Computed values

alpha-Al2O3 (space group R-3c)
functional: SevenNet-l3i5 (machine-learned potential)
enthalpy of formation: -3.0 eV per atom
lab value: formation enthalpy -1675.7 kJ/mol (corundum, single crystal, 298.15 K, combustion calorimetry)

ZrV$_3$Si$_4$ (space group Pm, No. 6)
functional: PET-MAD-S 1.6 (machine-learned potential)
Hill-averaged shear modulus G$_H$: 103.5 GPa
Young's modulus (Voigt–Reuss–Hill average): 256.6 GPa

Al₂LuYO₆ (space group I4̄2m, No. 121)
functional: MACE-MPA-0 (machine-learned potential)
volume: 10 Å3/atom

InS (space group R3m), at 1.5 GPa
functional: PBE+D3(BJ)
cell parameter a: 3.834 Å
length of lattice vector c: 23.44 Å
ρ: 4.904 g/cc
average distance from each atom to its closest neighbor: 2.514 Å
average S-site bond length (3 nearest neighbors): 2.514 Å
lab value: InS (orthorhombic, Pnnm) at ambient pressure: density 5.2 g/cm³ (298 K)

Hg$_3$Bi$_2$S$_2$Cl$_8$ (space group C2/m, No. 12), -2% (001) biaxial strain
functional: r2SCAN+D3(BJ)
cell parameter a: 12.77 Å
lattice parameter b: 7.278 Å
length of lattice vector c: 9.370 Å
ρ: 5.789 g/cc
average distance from each atom to its closest neighbor: 2.581 Å
distance from bismuth to the closest atom in its first coordination shell: 2.615 Å
lab value: Hg3Bi2S2Cl8 (C2/m): a = 12.938, b = 7.383, c = 9.261 Å (on the paper's own axes); unstrained Hg3Bi2S2Cl8 (monoclinic): density 5.744 g/cm³ (calculated from X-ray cell)

SnRuSr₂O₆ (space group P4/mmm, No. 123)
functional: MACE-MPA-0 (machine-learned potential)
volume: 13 Å3/atom

YScGaN$_3$ (space group Imm2, No. 44)
functional: PBE
computed electronic band gap: 1.0 eV

CoNi3B2 (space group Fmm2), +3% uniaxial strain along [001]
functional: PET-OMat-S (machine-learned potential)
volume: 9 Å3/atom

ScVCl$_8$ (space group P2, No. 3)
functional: SevenNet-l3i5+D3(BJ) (machine-learned potential)
volume: 24 Å3/atom

MgGeO3 (space group R32), -2.4% biaxial strain in the (0001) plane
functional: PBEsol
remark: doubtful
hole effective mass (harmonic mean over directions): 2.721 m_0
elastic strain energy: 14.98 meV/atom

B2 CoGa (space group Pm$\bar{3}$m, No. 221)
functional: MACE-MPA-0 (machine-learned potential)
volume: 12 Å3/atom
lab value: volume 11.98 Å³/atom (diffraction)

TiVSi4 (space group F222), +1% biaxial strain in the (100) plane
functional: r2SCAN
longest Si–neighbour distance in the first coordination sphere: 2.780 Å
strain along the (100) plane normal: -0.317 %

AlB$_2$N$_3$ (space group Cmc2$_1$, No. 36)
functional: AM05
remark: doubtful
hole effective mass (harmonic mean over directions): 1.138 m_0

Hf2NbMoSi4 (space group Pmmm)
functional: revPBE
DOS near E$_F$ (about ±0.2 eV): 0.633 states/eV per atom

SbB$_2$P$_3$ (space group Cmcm, No. 63)
functional: rev-vdW-DF2
ρ: 3.603 g/cc
average distance from each atom to its closest neighbor: 1.964 Å
cell parameter a: 3.159 Å
lattice parameter b: 23.33 Å
length of lattice vector c: 5.910 Å
average Sb-site bond length (3 nearest neighbors): 2.824 Å

beta-potassium bismuth disulfide
functional: MACE-MPA-0+D3(BJ) (machine-learned potential)
volume: 27 Å3/atom
lab value: volume 27.18 Å³/atom (293 K, diffraction)